Computed values

[PW91] ordered Si0.5Sn0.5 (C2/c) (remark: doubtful: it includes the strain energy of another functional's geometry): E_f = 0.10 eV atom⁻¹
[r²SCAN] BaSr2Ti3O9 (P-3m1), -0.5% biaxial strain in the (0001) plane: lattice constant a = 5.549 Å, c-axis lattice parameter = 6.844 Å, theoretical density = 5.460 g/cm^3, mean nearest-neighbour (NN) spacing = 2.124 Å, d_min(O–first shell) = 1.964 Å, longest O–neighbour distance in the first coordination sphere = 1.971 Å
[LDA] orthorhombic-II HfO2, +2% biaxial strain in the (010) plane: calculated direct gap E_g,dir = 2.856 eV; vs experiment: unstrained HfO2 (monoclinic, P21/c): smallest direct gap 5.61 eV (powder, 300 K, diffuse reflectance)
[HSE06@PBE] Ge4SSe2Te (Pm): calculated direct gap E_g,dir = 1.121 eV
[r²SCAN] MnSn2O5 (Cmcm): max. atomic spin moment m_s = 4.520 μB
[GFN1-xTB (tight binding)] Si, two-dimensional crystal: in-plane ⟨Y_2D⟩ = 57.02 N/m
[PET-OMat-S (machine-learned potential)] Hg5S3Te2 (I4/mmm): wavenumber of the lowest-lying optical phonon at the Brillouin zone centre (negative if imaginary) = -49.93 cm^-1
[PBE] Pt6GaBi (P4/mmm): density of states N(E) averaged over approximately E_F ± 0.2 eV = 0.508 states/eV per atom
[LDA] Cs2PbSnBr6 (Fm-3m), +0.8% uniaxial strain along [001]: average volume per atom = 37.9 Å^3/atom
[PBE] MoW2O9 (Cmmm): average volume per atom = 15.3 Å^3/atom
[r²SCAN] rock-salt ScN (Fm-3m): average volume per atom = 11.4 Å^3/atom; vs experiment: volume 11.39 Å³/atom (diffraction)
[r²SCAN+rVV10] Sn2Sb2Te5 (R3m), +1% biaxial strain in the (0001) plane: lattice constant a = 4.384 Å, c-axis lattice parameter = 54.23 Å, theoretical density = 6.177 g/cm^3, mean nearest-neighbour (NN) spacing = 3.024 Å, d_min(Te–first shell) = 2.976 Å, longest Te–neighbour distance in the first coordination sphere = 3.366 Å
[LDA (VWN)] WVN2 (Pmm2): density of states N(E) averaged over approximately E_F ± 0.2 eV = 0.482 states/eV per atom, average v_F = 3.956 10⁵ m/s
[PBEsol+D3] NaNO2 (Imm2), +1% uniaxial strain along [010]: energy relative to the unstrained structure = 0.226 meV/atom, uniaxial stress (+ tensile, − compressive) = 0.500 GPa
[HSE06] Bi2FeAlO6 (R-3), +2% biaxial strain in the (0001) plane, other dimensions held: magnetization M = 0.50 Bohr magnetons per atom
[PBEsol] Zn2GaAl3O8 (Cm), +1.6% biaxial strain in the (100) plane: average volume per atom = 10.3 Å^3/atom